First-principles data

1. PbSeSnTe [P4/mmm]: PBEsol calculated E_gap 0.00 eV
2. InN2Sc [P3m1]: PBE calculated E_gap 1.54 eV
3. alpha-BeCl2 [Ibam]: r2SCAN+rVV10 B_0 14 GPa
4. CuPt-ordered InGaSb2 [R3m]: PBEsol volume per atom 31.6 A^3/atom
5. In2GaAs2Sb [P3m1]: PBEsol crystallographic density D_x 5.576 g/cm^3, average distance from each atom to its closest neighbor 2.576 Å, lattice constant a 4.313 Å, unit-cell edge length c 10.55 Å, mean Ga–neighbor distance (4 nearest neighbors) 2.596 Å
6. CrP2Ta [Imm2]: PET-OMat-S (machine-learned potential) Debye temperature from elastic constants 406.8 K
7. SnPbSi4Ge6 [Pmm2], 2 + 2 superlattice: optB86b-vdW (remark: doubtful: it includes the strain energy of another functional's geometry) formation enthalpy 0.12 eV per atom
8. In2GaAlAs2P2 [Pmm2], 3 + 3 superlattice: LDA effective mass of electrons 0.07 mₑ
9. Hf2LaO6Rb [Amm2]: PBE hole effective mass (harmonic mean over directions) 1.387 mₑ
10. S2Sn, 2D sheet, two layers, parallel, S over S: HSE06 ionization potential (IP) 7.34 eV
11. BiSbSeTe2, 2D sheet, two layers, parallel, Te over Se: HSE03 calculated E_gap 0.73 eV
12. tetragonal AgInSe2: r2SCAN lattice constant a 6.151 Å, unit-cell edge length c 11.87 Å, crystallographic density D_x 5.627 g/cm^3, average distance from each atom to its closest neighbor 2.621 Å, mean In–neighbor distance (4 nearest neighbors) 2.609 Å; vs measured: a = 6.102, c = 11.69 Å (chalcopyrite, 298 K), density = 5.81 g/cm³ (chalcopyrite, X-ray)
13. IrPt [P-3m1], 3 + 3 superlattice: PBEsol D(E) averaged from about 0.4 eV below to about 0.4 eV above E_F 1.172 states/eV per atom, orientationally averaged unscreened plasma frequency 7.804 eV, ab-plane unscreened plasma frequency 8.432 eV, Drude plasma energy ħω_p along the c axis 6.362 eV, ρ_0λ averaged over transport directions 4.802 10⁻¹⁶ Ω m², ρλ perpendicular to the c-axis 4.082 10⁻¹⁶ Ω m²
14. YScO3 [P63/mmc]: MACE-MPA-0 (machine-learned potential) formation enthalpy -3.68 eV per atom
15. CuAu-ordered AsGa2P: PBEsol calculated E_gap 0.80 eV; vs measured: AsGa2P (alloy, F-43m): band gap = 2.0 eV (300 K)
16. S2Ta, 2D sheet: LDA E_vac − E_F 6.16 eV
17. MoWN2 [P3m1], 2 + 2 superlattice: PET-OMat-S (machine-learned potential) formation enthalpy -0.39 eV per atom
18. N2WZr [P-6m2], 4 + 4 superlattice: PBEsol formation enthalpy -0.90 eV per atom
19. ZrTiSi2 [Pmn21]: vdW-DF-cx formation enthalpy -0.89 eV per atom
20. As4PdPt [C2], 2 + 2 superlattice: PBEsol formation enthalpy -0.31 eV per atom
21. GaInSe2, 2D sheet, two layers, turned 180°, Se over In: r2SCAN+rVV10 (remark: doubtful) ionization potential (IP) 6.07 eV
22. K2NbO6Ta [R3m]: PBE volume per atom 13.2 A^3/atom
23. SSeSi, 2D sheet, two layers, parallel, Se over S: LDA (remark: doubtful) ionization potential (IP) 6.02 eV
24. CoMnNi3Pt3 [Pmm2], 1 + 1 superlattice: PET-OMat-S (machine-learned potential) volume per atom 13.1 A^3/atom
25. half-Heusler MnCoSb [F-43m]: PBE formation enthalpy -0.07 eV per atom
26. Cd3S2Se2Zn [Pm]: WC formation enthalpy -0.61 eV per atom
27. FeNi6Pt [R-3m], 2 + 2 superlattice: PET-OMat-S (machine-learned potential) polycrystalline shear modulus in the Voigt-Reuss-Hill approximation 89.74 GPa, modulus of elasticity (Hill average) 233.2 GPa
28. Al4As3Sb [P3m1]: r2SCAN volume per atom 24.5 A^3/atom
29. AlAsGaSb [Pc], 2 + 2 superlattice: PBE mean Sb–neighbor distance (4 nearest neighbors) 2.667 Å, mean As–neighbor distance (4 nearest neighbors) 2.518 Å
30. Bi2Ca [Cmcm]: MACE-MPA-0 (machine-learned potential) formation enthalpy -0.56 eV per atom
31. GaInS2, 2D sheet: rVV10 calculated E_gap 1.90 eV
32. SeTeW, 2D sheet, two layers, parallel, Te over Se: vdW-DF calculated smallest valence-to-conduction band gap at the same k-point 0.816 eV